We ran r²SCAN on antifluorite Rb2Se (+0.75% biaxial strain in the (001) plane) and found that its volume is 44 A^3/atom. When unstrained Rb2Se (Fm-3m) is measured, the volume is 42.97 Å³/atom (diffraction).
When InGaN2 (P-4m2, #115) (-2.4% uniaxial strain along [001]) is calculated with PBEsol, the volume is 13 A^3/atom.
We ran PBEsol on RbO3Cl (R3m, #160) and found that its volume is 17 A^3/atom. When it is measured, the volume is 17.51 Å³/atom (diffraction).
We ran PBEsol on Ti2Li (I4/mmm) and found that its volume is 18 A^3/atom.
We ran PBE+rVV10L on B11 TiAg (P4/nmm, #129) (-1.5% biaxial strain in the (001) plane) and found that its volume is 17 A^3/atom. Measurements on unstrained TiAg (P4/mmm) find a volume of 17.17 Å³/atom (diffraction).
When GaBP2 (P-4m2, #115) (+1% biaxial strain in the (001) plane) is calculated with AM05, the volume is 16 A^3/atom.
We ran PBEsol on GaN (-1.5% biaxial strain in the (0001) plane) and found that its volume is 11 A^3/atom. In the lab, unstrained GaN (P63mc) shows a volume of 11.52 Å³/atom (diffraction).
When GaAl2N3 (I4/mmm, #139) (-0.75% biaxial strain in the (100) plane) is calculated with PBE, the volume is 9 A^3/atom.